r2SCAN+rVV10 gives L12 Zn₃Nb (Pm3̄m, #221) an atomic volume of 14.7 Å^3/atom. Experimentally, it has a volume of 15.22 Å³/atom (diffraction).
PET-OMAD-S (machine-learned potential) gives a sheet of BiTeI (remark: without LO-TO splitting) a highest optical phonon frequency at Γ of 149 cm⁻¹.
PET-OMat-S (machine-learned potential) predicts that Nb₂Cr₂C₃Si (P3m1, #156) ((0001) in-plane biaxial strain of +1%) has an atomic volume of 11.4 Å^3/atom.
RPBE gives MoSi2-type Hf2Cu (I4/mmm) an atomic volume of 19.3 Å^3/atom. As measured, it has a volume of 18.64 Å³/atom (diffraction).
SevenNet-0 (machine-learned potential) gives ordered Mg₀.₂₅Zn₀.₇₅S (Pmm2, #25) ((001) in-plane biaxial strain of +1%) an energy difference ΔE with respect to the unstrained lattice of 1.015 meV atom⁻¹ and an average of the two in-plane principal stresses (tension taken as positive) of 0.775 GPa.
r2SCAN gives WSnO₅ (Pmn2₁, #31) ((010) in-plane biaxial strain of -1.5%) an atomic volume of 13.7 Å^3/atom.
HSE06 gives AlB₆N₇ (Fmm2, #42) a calculated E_gap of 4.41 eV.
PET-OMAD-S (machine-learned potential) predicts that AlSc₂YN₄ (Cm, #8) (biaxially strained by +1.5% in the (100) plane, cell otherwise fixed) has an energy difference ΔE with respect to the unstrained lattice of 6.927 meV atom⁻¹ and an average of the two in-plane principal stresses (tension taken as positive) of 6.381 GPa.